Calculated properties

spinel zinc gallate, temperature: 300 by Boltzmann equation in PET-MAD, on a structure that the potential relaxed and DFT didn't => mean lattice thermal conductivity at 300 K by the Boltzmann equation in a learned potential 20.56 W/(m K), lattice thermal conductivity in its best direction at 300 K by the Boltzmann equation in a learned potential 20.56 W/(m K), lattice thermal conductivity in its worst direction at 300 K by the Boltzmann equation in a learned potential 20.56 W/(m K), ratio of the best direction's lattice thermal conductivity to the worst's at 300 K by the Boltzmann equation in a learned potential 1.00, mean lattice thermal conductivity with one isotope of each element at 300 K by the Boltzmann equation in a learned potential 20.89 W/(m K), mean width of the phonons, as a share of their frequency, at 300 K by the Boltzmann equation in a learned potential 1.61 %; vs experiment: thermal conductivity = 22.9 W/(m K) (single crystal, 295 K, 2-omega method)
tetragonal ordered ZnSe0.75S0.25 (I-42m, No. 121), temperature: 600, bands: hse06, carriers: holes, doping: 19 by perturbation theory (r²SCAN) => electronic permittivity, as AMSET was given it 6.1
orthorhombic Fe3Al2Si4 (Cmcm, No. 63) by r²SCAN, from the Fermi surface => mean plasma frequency 3.20 eV
hexagonal Mg2PtSi(0001) slab (P63/mmc, No. 194) by r2SCAN => work function 2.08 eV
BiMnO3 (C2/c) by r²SCAN+U => calculated band gap 0.31 eV; vs experiment: band gap = 0.9 eV (monoclinic distorted perovskite, powder, soft X-ray emission and absorption)
cubic Au2TiAl (Fm-3m, No. 225) by r2SCAN => density 11.81 g/cm³, energy above competing phases 41 meV/atom, cohesive energy 4.24 eV/atom, states at Fermi level 0.45 per eV per atom
tetragonal Al4C2SeS (I-4, No. 82) by perturbation theory (r²SCAN) => electronic permittivity, as AMSET was given it 6.3
Li3Ag (Pmmn) by r2SCAN => shear modulus 10 GPa, Young's modulus 28 GPa
monoclinic Cd3TeSe2 (Cc, No. 9), temperature: 300 by r²SCAN+rVV10 => lattice thermal conductivity along c at 300 K by the Boltzmann equation in r2SCAN 3.24 W/(m K)
hexagonal Nb2Fe3Al (P63/mmc, No. 194) by r2SCAN => volume 13.8 Å³/atom
scheelite-type zirconium germanate by strained cells' levels (r²SCAN, without spin-orbit coupling) => electrons' deformation potential 4.5 eV
Sc3NbO (Pm-3m), (210) surface by r2SCAN => surface energy 1.42 J/m2
monoclinic ordered SnTe0.25S0.75 (Pm, No. 6) by r2SCAN => net moment 0.00 μB/atom
monoclinic Al4TiO8 (C2/m, No. 12) by r²SCANh => volume 10.1 Å³/atom
L12 TiIr3 (Pm-3m), (110) surface by r2SCAN => work function 4.56 eV
rock salt holmium monosulfide by anisotropic Eliashberg theory in r²SCAN => superconducting temperature by anisotropic Eliashberg theory in r2SCAN 3.9 K
hexagonal YNi3Si2 (P6/mmm, No. 191) by r2SCAN => ratio of the second-greatest to the greatest of the three principal plasma energies 0.59, share of sunlight that a flat surface absorbs 47 %, transmittance of daylight through a film 10 nm thick 36 %, plasmonic quality −ε1/ε2 at 633 nm 0.00, reflectance at 633 nm 43 %, contrast of the reflectance between polarisations at 633 nm 8 points
orthorhombic InGaTe (Imma, No. 74) by HSE06 => net moment 0.00 μB/atom
rhombohedral TiVN2 (R-3m, No. 166) by r2SCAN => volume 9.3 Å³/atom
Sc4GeTe3 (C2/m), (31-1) surface by r2SCAN => surface energy 0.51 J/m2
Cu2Mg(PO4)2 (P21/c) by HSE06 => calculated least direct gap 3.97 eV, density 3.58 g/cm³, energy above competing phases -11 meV/atom
orthorhombic TaW3 (Immm, No. 71) by r²SCAN+rVV10 => energy of formation -0.09 eV/atom
trigonal CoPtAsO6 (P312, No. 149), temperature: 300 by Boltzmann equation in the hybrid HSE06 => mean lattice thermal conductivity at 300 K by the Boltzmann equation in HSE06 34.59 W/(m K), lattice thermal conductivity in its worst direction at 300 K by the Boltzmann equation in HSE06 32.75 W/(m K), ratio of the best direction's lattice thermal conductivity to the worst's at 300 K by the Boltzmann equation in HSE06 1.08, mean width of the phonons, as a share of their frequency, at 300 K by the Boltzmann equation in HSE06 0.73 %, share of the lattice thermal conductivity that is tunnelling between modes at 300 K by the Boltzmann equation in HSE06 0.66 %
monoclinic LiTi2S4 (C2/m, No. 12) by r²SCAN+rVV10 => density 3.11 g/cm³, energy above competing phases -7 meV/atom, cohesive energy 5.01 eV/atom, states at Fermi level 0.43 per eV per atom